## lutetium(III) oxide [R3m, rhombohedral]
DFT (PBEsol) results
mean atomic volume: 14.0 Å³/atom
experiment: Lu2O3 (I213): volume 13.94 Å³/atom (diffraction)

## tetragonal Ni9 Sn2 Tm1 [P4/mbm]
DFT (PBE) results
a-axis length: 8.171 Å
unit-cell edge length c: 4.854 Å